When a C-on-O substitution (4-fold site) in orthorhombic magnesium vanadium oxide MgVO3 [No. 63] (1 in 18) is calculated with DFT-PBEsol, the net spin magnetic moment per cell is 4 μ_B and the largest atomic spin magnetic moment is 0.744 μ_B. When monoclinic Au-Cd-In-Ga compound Au7CdInGa2 [No. 5] is calculated with DFT (LDA) (remark: doubtful: it includes the strain energy of another functional's geometry), the E_f is -0.2 eV/atom. When rhombohedral lanthanum ruthenium silicide La2RuSi(11-20) [No. 160] (10.4 Å film) is calculated with DFT (r2SCAN), the surface energy is 0.9 J/m^2. We ran rVV10 on a neutral Ti vacancy in TiP2S6 [R3] (36-atom cell, from the pure elements) and found that its energy of formation is 7.7 eV. We ran r²SCAN+rVV10 on the neutral Kr interstitial in triclinic thallium tin trichloride [No. 2] (30-atom cell, from the pure elements) and found that its energy of formation is 0.9 eV. We ran hybrid DFT (HSE06) on trigonal ordered Ga0.25Al0.75P0.5As0.5(11-20) [No. 156] (3.9 Å film) and found that its computed minimum direct band gap is 2.909 eV. We ran M08-HX on a neutral O-site vacancy (next to 1 Al, 1 Cu and 2 Ga) in orthorhombic ordered CuGa0.5Al0.5O2 [No. 51] (32-atom cell) and found that its computed widest band gap in the vicinity of the Fermi level is 5.376 eV and its computed E_LUMO − E_HOMO is 5.376 eV. Measurements on undoped CuGa0.5Al0.5O2 (alloy, R-3m) find a band gap of 2.84 eV (optical absorption). When the (10-11) surface of Pd2Ni2Zn3 [R-3m] (10.5 Å film) is calculated with DFT (r2SCAN), the DOS near E_F (about ±0.2 eV) is 0.471 states/eV per atom. We ran DFT (r2SCAN) on Ir substituting for Ru (site 1 of 2) in Ru2CoNiAl4 [P4/mmm] (1 in 8) and found that its DOS near E_F (about ±0.4 eV) is 0.231 states/eV per atom. When triclinic zirconium tantalum selenide Zr2TaSe6 [No. 2] is calculated with SOGGA11, the DOS near E_F (about ±0.4 eV) is 0.330 states/eV per atom. We ran DFT-PBEsol on orthorhombic Al8Co2IrNi4Ru [No. 42] and found that its volume per atom is 12 Å^3/atom. When monoclinic BiSSc3Se4Te [No. 8] is calculated with r²SCAN+rVV10, the crystallographic density D_x is 5.237 g/cm^3, the average distance from each atom to its closest neighbor is 2.695 Å, the length of lattice vector a is 19.21 Å, the unit cell dimension b is 3.939 Å, the c lattice constant is 6.912 Å and the β (conventional cell) is 96.46 °. We ran TASK on a Be-on-Si substitution (site 2 of 4) in triclinic silica [No. 1] (1 in 8) and found that its net spin magnetic moment per cell is 1.999 μ_B, its largest atomic spin magnetic moment is 0.564 μ_B and its median energy of optical excitations is 1.765 eV. When a Ga-on-Si substitution in tetragonal Cu2MgS4Si [No. 121] (1 in 4) is calculated with r²SCAN+SOC (remark: doubtful: it includes the strain energy of another functional's geometry), the substitutional energy is 0.3 eV. When the (100) surface of HfVO4 [Pmmm] (7.7 Å film) is calculated with hybrid DFT (HSE06), the magnetic moment per atom is 0.2 Bohr magnetons per atom. We ran hybrid DFT (HSE06) on a neutral Ba-site vacancy in tetragonal Ba-Ca-La-Ni compound BaCa2LaNi [No. 123] (30-atom cell) and found that its DOS near E_F (about ±0.4 eV) is 0.747 states/eV per atom. When Mg2Cd2SeTe3 [Pm] is calculated with DFT (r2SCAN), the volume per atom is 33 Å^3/atom. When hexagonal titanium silicide Ti2Si3 [No. 194] is calculated with DFT-PBEsol, the DOS near E_F (about ±0.4 eV) is 0.537 states/eV per atom. We ran mBEEF on hexagonal tricobalt nitride [No. 182] and found that its DOS near E_F (about ±0.4 eV) is 0.879 states/eV per atom, its spin polarization P close to the Fermi level is -54.06 % and its largest atomic spin magnetic moment is 1.206 μ_B. We ran DFT (LDA) on hexagonal V-Cr compound V5Cr(10-10) [No. 194] (4.3 Å film) and found that its electron work function is 3.9 eV. We ran PBE0 on a Se-on-S substitution (3-fold site) in monoclinic silver gold sulfide AgAuS2 [No. 14] (3.12% Se) and found that its computed widest band gap in the vicinity of the Fermi level is 1.874 eV and its computed E_LUMO − E_HOMO is 1.874 eV. When chalcopyrite zinc silicon phosphide [No. 122] is calculated with HSE12s, the computed E_g is 2.0 eV. In the lab, ZnSiP2 (I-42d) shows a band gap of 2.07 eV (chalcopyrite, pseudodirect). We ran DFT (r2SCAN) on the (10-10) surface of CoIn8 [P-62m] (6.7 Å film) and found that its surface energy is 0.5 J/m^2. When tetragonal cesium palladium mercury chloride Cs2PdHgCl6(100) [No. 139] (7.4 Å film) is calculated with optB88-vdW (remark: doubtful: it includes the strain energy of another functional's geometry), the surface energy is 0.3 J/m^2. We ran r²SCAN+SOC on cubic Ir-Rh compound IrRh3 [No. 221] and found that its volume per atom is 14 Å^3/atom. When a Bi-on-Hf substitution in monoclinic hafnium germanate [No. 15] (1 in 4) is calculated with DD-PBE0, the computed widest band gap in the vicinity of the Fermi level is 3.798 eV and the computed E_LUMO − E_HOMO is 0.000 eV. When HfZr5N5 [C2/m] is calculated with DFT-PBEsol, the lowest optical phonon frequency at Γ (imaginary shown as negative) is 146.1 1/cm. We ran HISS on tetragonal CdLi2S4Si [No. 82] and found that its computed widest band gap in the vicinity of the Fermi level is 4.902 eV and its computed E_LUMO − E_HOMO is 4.902 eV. When CdLi2S4Si (orthorhombic, Pmn21) is measured, the band gap is 3.76 eV. When a neutral Fe-site vacancy in cubic iron aluminum silicide Fe2AlSi [No. 221] (32-atom cell, from the pure elements) is calculated with PET-OMat-S (machine-learned potential), the energy of formation is 1.3 eV. We ran EAM (force field) on the (010) surface of CoPt3Ni2 [Cmmm] (11.4 Å film) and found that its surface energy is 2.5 J/m^2. When NaCa3Bi2H [Immm] is calculated with DFT-PBEsol, the volume per atom is 26 Å^3/atom. When the neutral Li interstitial in orthorhombic calcium iron gallium oxide CaFeGaO4 [No. 63] (28-atom cell, from the pure elements) is calculated with N12 (remark: doubtful: it includes the strain energy of another functional's geometry), the energy of formation is -1.2 eV.